DFT results

formula & symmetry & method & volume [Å³ per atom] & experiment \\
\hline
cubic BaSrMgSn & F$\bar{4}$3m & r²SCAN & 36.3 & - \\
Cs2HgTl2Te2 & C2/m & r²SCAN+rVV10 & 42.1 & - \\
orthorhombic AgMg$_2$F$_5$ & Cmcm & r²SCAN & 12.4 & - \\
hexagonal PaCu$_2$Sn & P6$_3$/mmc & r²SCAN & 18.8 & - \\
orthorhombic Y$_3$Cu$_4$Ga$_4$ & Immm & r²SCAN & 17.9 & - \\
SrAu6Si2 & P4/mmm & r²SCAN & 18.9 & - \\
triclinic C$_{22}$H$_{24}$N$_2$O$_6$S & P1 & r²SCAN+rVV10 & 9.4 & - \\
monoclinic C$_{16}$H$_{20}$O$_2$P$_2$ & P2$_1$/c & r²SCAN+rVV10 & 9.4 & - \\
Na6AgF12 & R-3 & r²SCAN & 13.7 & - \\
triclinic AgCu$_3$F$_7$ & P$\bar{1}$ & r²SCAN & 12.7 & - \\
tetragonal HfAl$_2$Ge & I4/mmm & r²SCAN & 16.9 & - \\
rock-salt strontium polonide & - & r²SCAN+rVV10 & 39.5 & volume = 39.23 Å³/atom (diffraction) \\
monoclinic LiCaGaP$_2$ & C2/m & r²SCAN & 20.2 & - \\
BaH2I & Amm2 & r²SCAN+rVV10 & 25.6 & - \\
cubic InPd2Dy & Fm-3m, #225 & r²SCAN & 19.1 & volume = 18.97 Å³/atom (diffraction) \\
monoclinic Co$_5$Pt & Cm & r²SCAN & 11.6 & - \\
Sc2ZrZn5 & Amm2 & r²SCAN & 17.3 & - \\
hexagonal YRu$_3$B$_2$ & P6/mmm & r²SCAN & 13.1 & volume = 13.13 Å³/atom (diffraction) \\
HfNbCu2Si4 & P4mm & r²SCAN & 14.5 & - \\
SrP5 & P21 & r²SCAN & 23.2 & - \\
tetragonal EuScIn$_6$ & P4/mmm & r²SCAN & 24.2 & - \\
C11H9Cl2N3O5 & P-1 & r²SCAN+rVV10 & 10.6 & - \\
Y2CoGe6 & Amm2 & r²SCAN & 19.1 & - \\
tetragonal Fr$_4$RbBr$_4$ & I4/m & r²SCAN+rVV10 & 53.5 & - \\